Computed values

Formula & Symmetry & System & experiment & Theory & Remark & Volume [Å³ per atom] \\
\hline
alpha′-Ag3In & Pm-3m & -0.5% biaxial strain in the (001) plane & unstrained Ag3In (Pm-3m): volume = 17.79 Å³/atom (diffraction) & PBEsol & doubtful: the k-mesh, or the interpolation on it, may be too coarse & 17.8 \\
ceria (cerium dioxide) & - & under biaxial strain of +1.5% in the (001) plane & unstrained CeO2 (Fm-3m): volume = 13.20 Å³/atom (diffraction) & SevenNet-l3i5 (machine-learned potential) & - & 13.9 \\
B1 sodium hydride & - & - & volume = 14.53 Å³/atom (diffraction) & r2SCAN & - & 13.8 \\
indium phosphide (InP) & - & +0.75% axial strain in the [001] direction & unstrained InP (F-43m): volume = 25.27 Å³/atom (diffraction) & PBEsol & - & 25.5 \\
rock-salt potassium bromide & - & - & volume = 35.69 Å³/atom (diffraction) & PBE & - & 37.6 \\
aluminum nitride (AlN) & - & under biaxial strain of +2% in the (0001) plane & unstrained AlN (P63mc): volume = 10.43 Å³/atom (diffraction) & PBEsol & - & 10.8 \\
AlB2-type scandium diboride & - & - & volume = 10.08 Å³/atom (diffraction) & r2SCAN & - & 10.1 \\
Na2Te & Fm-3m & - & volume = 32.60 Å³/atom (diffraction) & PET-OMAD-S (machine-learned potential) & - & 31.8 \\
antifluorite lithium selenide & - & - & volume = 18.05 Å³/atom (diffraction) & PBEsol & - & 17.6 \\
gallium phosphide (GaP) & - & - & volume = 20.24 Å³/atom (diffraction) & PET-MAD-S 1.6 (machine-learned potential) & - & 20.2 \\
WRu$_{2}$Pt & No. 225 & - & - & PBE & - & 15.0 \\
C15 yttrium dialuminide & - & - & - & PET-OMAD-S (machine-learned potential) & - & 19.8 \\
alpha-Sn & Fd-3m & - & volume = 34.19 Å³/atom (diffraction) & PBE & - & 37.2 \\
TaW$_{3}$ & No. 123 & - & - & PET-OMat-S (machine-learned potential) & - & 16.6 \\
CaMg$_{2}$As$_{2}$ & No. 164 & under an applied pressure of 1 GPa & CaMg2As2 (P-3m1) at ambient pressure: volume = 23.26 Å³/atom (diffraction) & LDA & - & 22.0 \\
CuAu-ordered GaAlAs2 & P-4m2 & - & - & SCAN & - & 22.8 \\
potassium chloride (KCl) & - & under an applied pressure of 8 GPa & KCl (Fm-3m) at ambient pressure: volume = 30.94 Å³/atom (diffraction) & PBEsol & - & 24.0 \\
carbon (C) & No. 227 & under biaxial strain of -1.6% in the (001) plane & unstrained C (Fd-3m): volume = 5.67 Å³/atom (diffraction) & LCBOP (force field) & - & 5.5 \\
SrCd & Pm-3m & - & volume = 32.07 Å³/atom (diffraction) & PBEsol & - & 31.4 \\
WIr2Al & P4/mmm & - & - & PBE & - & 14.4 \\
γ-TiAl & P4/mmm & at 5 GPa & - & vdW-DF-cx & - & 15.3 \\
half-Heusler lithium zinc phosphide & - & - & volume = 16.08 Å³/atom (diffraction) & r²SCAN+D3(BJ) & - & 15.1 \\
Zr$_{4}$CN$_{3}$ & No. 221 & - & - & PBEsol & - & 12.0 \\
Hg4SeTe3 & P-4m2 & - & - & PBEsol & - & 33.2 \\
Li$_{2}$RhIn & No. 216 & - & - & SCAN & - & 15.2 \\
SrPbMo$_{2}$O$_{8}$ & No. 82 & - & - & LDA & - & 13.9 \\
CuAu-ordered GaAlN$_{2}$ & - & under biaxial strain of +2.4% in the (001) plane & - & LAK & - & 11.4 \\
ZrScN2 & P4/mmm & - & - & PBEsol & - & 11.5 \\
zinc selenide (ZnSe) & - & +2% axial strain in the [001] direction & unstrained ZnSe (F-43m): volume = 22.55 Å³/atom (diffraction) & PBEsol & - & 22.5 \\
defect chalcopyrite zinc aluminum selenide & - & - & volume = 23.58 Å³/atom (diffraction) & LDA & - & 22.8 \\
V3Co & Pm-3n & - & - & PBEsol & - & 12.1 \\
vacancy-ordered double perovskite cesium chloroplatinate & - & - & volume = 29.35 Å³/atom (diffraction) & r2SCAN & - & 30.5 \\